DFT results

With PET-OMAD-S (machine-learned potential), we obtain for TiHfNbC3 (P3m1) a C44 of 192.8 GPa and a Poisson's ratio (Voigt–Reuss–Hill average) of 0.228.
Calculations on a two-dimensional (2D) nanosheet of CdI2-type magnesium bromide (1 layer) with PBE+D3(BJ) yield an ionization potential of 7.32 eV.
With GGA-PBEsol, we obtain for HfTiN2O (Cc) (remark: doubtful: it includes the strain energy of another functional's geometry) a formation energy per atom of -2.15 eV atom⁻¹.
With MACE-MPA-0+D3(BJ) (machine-learned potential), we obtain for SiGe3C2O4 (C2) a GH of 43.43 GPa, an E_Hill of 110.9 GPa, a Γ-point frequency of the computational cell's topmost phonon branch of 730.4 cm^-1, a ΔH_mix relative to Ge2CO2 (I-4m2) and Si2CO2 (I-4m2) of -11.54 meV/atom and a Poisson's ratio (Voigt–Reuss–Hill average) of 0.277.
In experiments on AlPO4 (phase not stated), the optical gap is 8.1 eV. Calculations on AlPO4 (P21) with HSE yield a calculated bandgap of 7.12 eV.
With HSE, we obtain for a neutral Sb-on-Te antisite (next to 2 Bi and 1 Sb) in a sheet of BiSbSTe2 (20-atom cell) (remark: doubtful) a total spin moment per cell of 0.499 μ_B and a maximum local spin moment of 0.084 μ_B.
Calculations on the (0001) surface of Fe3Ni2 (R-3m) (12.1 Å film) with GGA-PBEsol yield a mean distance to the closest neighbouring atom of 2.344 Å, a slab thickness d between the centres of the outermost atoms of 11.01 Å and a shortest nearest-neighbor distance of 2.295 Å.
With GGA-PBE, we obtain for the (11-20) surface of potassium lutetium tetrafluoride (KLuF4) (R-3m) (5.9 Å film) a surface energy σ of 0.27 J m⁻².
Calculations on a two-dimensional (2D) nanosheet of 3R-MoSSe (R3m) (1 layer) with HSE03 (remark: doubtful) yield an ionization potential of 5.59 eV.
In experiments on FeSi (P213), the smallest direct gap is 0.07 eV (cubic FeSi (B20), single crystal, 7 K, spectroscopic ellipsometry). Calculations on naquite (iron monosilicide) with optB88-vdW yield a calculated smallest valence-to-conduction band gap at the same k-point of 0.175 eV.
With GGA-PBE, we obtain for the (001) surface of rock-salt yttrium nitride (Fm-3m) (7.4 Å film) a mean distance to the closest neighbouring atom of 2.373 Å, a slab thickness d between the centres of the outermost atoms of 4.773 Å and a shortest nearest-neighbor distance of 2.360 Å.
Calculations on a C_N center in germanium nitride (Ge3N4) (I-43d) (1 in 16) with GGA-PBEsol yield a calculated widest gap in the density of states around EF of 0.760 eV and a calculated ε(lowest unoccupied) − ε(highest occupied) of 0.760 eV.
Calculations on a neutral Sn_C center in wurtzite tin carbide (P63mc) (36-atom cell) with r²SCANh yield a calculated widest gap in the density of states around EF of 1.115 eV and a calculated ε(lowest unoccupied) − ε(highest occupied) of 1.115 eV.
Calculations on the (111) surface of L12 Ag3Mg (Pm-3m) (4.8 Å film) with PBE+D3(BJ) (remark: doubtful: the k-mesh, or the interpolation on it, may be too coarse) yield an E_vac − EF of 4.28 eV.
With GGA-PBEsol, we obtain for a Ge_Al center in Sc4InAl2GaN8 (P2/m) (1 in 4) a lattice constant a of 5.408 Å, a b lattice parameter of 3.094 Å, a lattice parameter c of 10.30 Å, a doped-site bond distance d_avg, averaged over the 6 nearest neighbours of 2.149 Å and a relative variation of the volume per atom of 1.249 %.
Calculations on the (0001) surface of tin dioxide (SnO2) (P3121) (10.4 Å film) with GGA-PBEsol yield a mean distance to the closest neighbouring atom of 1.946 Å, a slab thickness d between the centres of the outermost atoms of 8.211 Å and a shortest nearest-neighbor distance of 1.923 Å.
Calculations on a neutral P vacancy in AlGa3P4 (P-43m) (32-atom cell) with GGA-PBEsol (remark: doubtful) yield a total spin moment per cell of 0.329 μ_B and a maximum local spin moment of 0.030 μ_B.
With SevenNet-0 (machine-learned potential), we obtain for InAl2AsSb2 (P3m1) an atomic volume of 29.8 Å3/atom.
Experimentally, IrAs2 (P21/c) has a volume of 17.34 Å³/atom (diffraction). With SevenNet-0 (machine-learned potential), we obtain for iridarsenite (iridium diarsenide) an atomic volume of 18.1 Å3/atom.
Calculations on a neutral Vac_Pd center in NaPd3O4 (Pm-3n) (32-atom cell) with r²SCAN yield an average outward displacement of the defect's nearest neighbors of 0.053 Å and a maximum atomic displacement in the host lattice of 0.095 Å.
Calculations on a (010) thin film of TiRe (about 9 Å thick ({110} on the underlying cubic axes), with Nb for the outermost Ti) with DFT-LDA yield a density of electronic states g(E) within roughly 0.2 eV on either side of the Fermi level of 0.807 states/eV per atom.
Calculations on the (101) surface of NiIn2 (I4/mcm) (6.3 Å film) with r²SCAN (remark: doubtful: it includes the strain energy of another functional's geometry) yield a surface energy σ of 0.82 J m⁻².
With rev-vdW-DF2, we obtain for a two-dimensional (2D) nanosheet of HfSn2S5Se (Cm) (1 layer) an EA of 5.74 eV.
With HSE06@PBE, we obtain for the (010) surface of Al4P2AsSb (Cm) (4.1 Å film) an ionization potential of 6.08 eV.